{"compound": "ZnV4C2As", "space_group": "P-6m2", "system": "under uniaxial strain of +1.5% in the [11-20] direction", "method": "PET-MAD-S 1.6 (machine-learned potential)", "V/N [Å³/atom]": 11.8}
{"compound": "InRhFeHf", "space_group": "P-42m", "method": "DFT (PBEsol)", "V/N [Å³/atom]": 15.4}
{"compound": "Nb2O5", "space_group": "Pnma", "method": "MACE-MPA-0 (machine-learned potential)", "V/N [Å³/atom]": 14.9, "measured": "Nb2O5 (C2/c): volume = 11.91 Å³/atom (diffraction)"}
{"compound": "FeCo2Pt5", "space_group": "Amm2", "method": "PET-OMat-S (machine-learned potential)", "V/N [Å³/atom]": 14.2}
{"compound": "AlPd3", "space_group": "P6_3/mmc", "method": "HISS", "V/N [Å³/atom]": 14.5}
{"compound": "GaIn3Y2N6", "space_group": "P4mm", "system": "at 5 gigapascals", "method": "PET-OMat-S (machine-learned potential)", "V/N [Å³/atom]": 12.9}
{"compound": "Ga2AgCuSe4", "space_group": "Aem2", "method": "DFT (PBEsol)", "V/N [Å³/atom]": 23.1}
{"compound": "Ti2Ag2ZnF14", "space_group": "C2/m", "method": "DFT (r2SCAN)", "V/N [Å³/atom]": 13.1}
{"compound": "CB4Cl6O", "space_group": "R3m", "system": "at 1 GPa", "method": "MACE-MPA-0+D3(BJ) (machine-learned potential)", "V/N [Å³/atom]": 20.4, "measured": "CB4Cl6O (R3m) at ambient pressure: volume = 22.69 Å³/atom (292 K, diffraction)"}
{"compound": "cubic perovskite MnKCl3", "system": "-1% (111) biaxial strain", "method": "hybrid DFT (HSE06)", "V/N [Å³/atom]": 25.3}
{"compound": "MoHfN2", "space_group": "P-6m2", "system": "at 4 gigapascals", "method": "PET-OMat-S (machine-learned potential)", "V/N [Å³/atom]": 11.0}
{"compound": "SbF3", "space_group": "P6_3", "system": "at 4 gigapascals", "method": "SevenNet-0+D3(BJ) (machine-learned potential)", "V/N [Å³/atom]": 14.3, "measured": "SbF3 (Ama2) at ambient pressure: volume = 16.76 Å³/atom (diffraction)"}
{"compound": "As3N5", "space_group": "C2/c", "method": "DFT (r2SCAN)", "V/N [Å³/atom]": 15.3}
{"compound": "C16H11ITe", "space_group": "P1", "method": "rVV10", "V/N [Å³/atom]": 12.0}
{"compound": "InAlCr2Se6", "space_group": "Cm", "system": "moments aligned ferromagnetically", "method": "r²SCAN+rVV10", "V/N [Å³/atom]": 23.2}
{"compound": "GaAuS2", "space_group": "P4_2/m", "method": "DFT (r2SCAN)", "V/N [Å³/atom]": 28.6}
{"compound": "Pd4Ag5", "space_group": "Immm", "system": "+1.5% biaxial strain in the (100) plane", "method": "EAM (force field)", "V/N [Å³/atom]": 16.1}
{"compound": "Ti2S", "space_group": "P6_3/mmc", "method": "PET-MAD-S 1.6 (machine-learned potential)", "V/N [Å³/atom]": 16.1, "measured": "Ti2S (Pnnm): volume = 14.72 Å³/atom (diffraction)"}
{"compound": "PdNiCuSn", "space_group": "Pmmm", "method": "hybrid DFT (HSE06)", "V/N [Å³/atom]": 14.3}
{"compound": "Mg4CuGa", "space_group": "I422", "system": "at 6 GPa", "method": "WC", "V/N [Å³/atom]": 17.3}
{"compound": "AuMo3", "space_group": "Pm-3n", "method": "AM05", "V/N [Å³/atom]": 15.5}
{"compound": "CaGeAs2O8", "space_group": "C2/m", "method": "SevenNet-l3i5 (machine-learned potential)", "V/N [Å³/atom]": 13.1}
{"compound": "Al2In3Sb3P2", "space_group": "C2/m", "method": "PET-MAD-S 1.6 (machine-learned potential)", "V/N [Å³/atom]": 23.1}
{"compound": "NiCoPd2Sb8", "space_group": "P-1", "system": "+1.5% (001) biaxial strain", "method": "hybrid DFT (HSE06)", "V/N [Å³/atom]": 21.7}
{"compound": "CH2As4", "space_group": "P1", "method": "rev-vdW-DF2", "V/N [Å³/atom]": 19.1}
{"compound": "AuRhBa2", "space_group": "R3m", "method": "PET-OMat-S (machine-learned potential)", "V/N [Å³/atom]": 40.2}
{"compound": "Nb2Lu2O7", "space_group": "Fd-3m", "method": "MACE-MPA-0 (machine-learned potential)", "V/N [Å³/atom]": 12.2}
{"compound": "BaNdMn2O6", "space_group": "P4/mmm", "method": "MACE-MPA-0 (machine-learned potential)", "V/N [Å³/atom]": 12.3}
{"compound": "Rh7Ti", "space_group": "Fm-3m", "system": "-2% (110) biaxial strain", "method": "r²SCAN+SOC", "V/N [Å³/atom]": 13.4}
{"compound": "GeSi3C3Sn", "space_group": "P3m1", "system": "under uniaxial strain of -3% in the [0001] direction", "method": "PET-MAD-S 1.6 (machine-learned potential)", "V/N [Å³/atom]": 13.8}
{"compound": "Cu2PdSc2", "space_group": "I4/mmm", "method": "DFT (r2SCAN)", "V/N [Å³/atom]": 16.1}
{"compound": "K2Cs4SbP", "space_group": "P-6m2", "method": "DFT (r2SCAN)", "V/N [Å³/atom]": 46.7}